Computed values

crystal  space group  system  theory  remark  result  measured
Co3B  Cmcm  double counting: fixed, kelvin: 600  PBEsol+DMFT at 600 K with a fixed double counting  -  magnetic-ion share of the DMFT DOS at the gap edge where that share is smaller (0 if gapless or if a wide band sets the gap) 0.00 %  -
Zn3TiO5  Pca21  -  r²SCAN  -  average volume per atom 10.6 Å³/atom  -
Cs₂HgSn(112) surface  I4̄c2  -  r²SCAN  perhaps lowered by a distortion  surface energy per unit area 0.11 J/m²  -
ZnGa2GeN4  Pc  -  r²SCAN  -  calculated direct band gap 2.26 eV  ZnGa2GeN4 (alloy, P63mc): band gap 3.02 eV
In3Ga2Sb5  C2  -  r2SCAN+rVV10  -  enthalpy of formation -0.20 eV per atom  -
Hf3Fe6H8  I41/a  -  r²SCAN  -  bulk modulus K 149 GPa  -
O₅Pb₃Zr  P2₁/c  -  r2SCAN+rVV10  -  average volume per atom 17.1 Å³/atom  -
N₄SiSr₂Zn₂  P1̄  -  r²SCAN  -  average volume per atom 16.1 Å³/atom  -
NaAlTe2  C2  -  r²SCAN  -  net spin moment 0.00 μB per atom  -
niobium monoselenide (NbSe)  P1̄  ISPIN = 1  r2SCAN+rVV10  -  mass per unit volume 7.36 g/cm^3; E_coh 5.60 eV per atom; DOS(EF) 0.475 per eV per atom  -
AgF2  Pna21  bands: r2scan  constrained RPA (on r2SCAN's bands without spin)  -  partially screened Coulomb interaction U of the frontier d bands (cRPA) 3.1 eV; frontier d-band interaction-to-bandwidth ratio U/W (cRPA) 1.98; interionic electron-transfer cost normalised to the hopping-induced spread of the orbitals 1.95  -
Au₅PPt₄  Amm2  -  r²SCAN  -  enthalpy of formation -0.12 eV per atom  -
Al₃Li₃MnO₇  Cm  -  r2SCAN+U  -  calculated bandgap 4.07 eV  -
Hf₆O₁₄  P1̄  -  r2SCAN+rVV10  -  mass per unit volume 8.96 g/cm^3; signed distance to the hull of all other phases (positive above) 82 meV atom⁻¹; E_coh 7.40 eV per atom  -
beta-calcium borohydride  P4₂/m  -  the RPA on two polymorphs  -  RPA correction to the energy relative to the starting structure 0.0 meV atom⁻¹; RPA relative energy (starting structure as zero) 0.0 meV atom⁻¹  -
Gd₃O₆Ti  Cmc2₁  -  r2SCAN+U  the magnetic order is undecided  largest site-resolved magnetic moment 6.86 Bohr magnetons; spontaneous magnetization 0.00 T; E(lowest non-FM order) − E(FM) -9 meV per magnetic atom  -
SbAs  R-3m  (0001) surface  r2SCAN+D4  -  vacuum work function 4.19 eV  -
FeGeNb  Pnma  double counting: fixed, bands: pbesol, kelvin: 600  PBEsol+DMFT at 600 K with a fixed double counting  -  magnetic-ion share of the DMFT DOS at the gap edge where that share is smaller (0 if gapless or if a wide band sets the gap) 0.00 %  -
Na2RhH2  I4/mmm  -  r2SCAN+rVV10  -  calculated bandgap 0.00 eV  -
Tm5Os2Te2  Cmce  -  r2SCAN+rVV10  -  enthalpy of formation -0.89 eV per atom  -
FeHfS₅Zr  C2/m  -  r2SCAN+rVV10  -  largest site-resolved magnetic moment 3.42 Bohr magnetons; E(lowest non-FM order) − E(FM) -68 meV per magnetic atom  -
SiTi₈  Cmmm  -  r²SCAN  -  enthalpy of formation -0.20 eV per atom  -
MnI2Cl8  P42/n  -  r2SCAN+U+rVV10  -  calculated bandgap 2.05 eV  -
In₆O₁₀  P2₁/c  -  r²SCAN  -  mass per unit volume 7.07 g/cm^3; signed distance to the hull of all other phases (positive above) 93 meV atom⁻¹; E_coh 4.32 eV per atom  -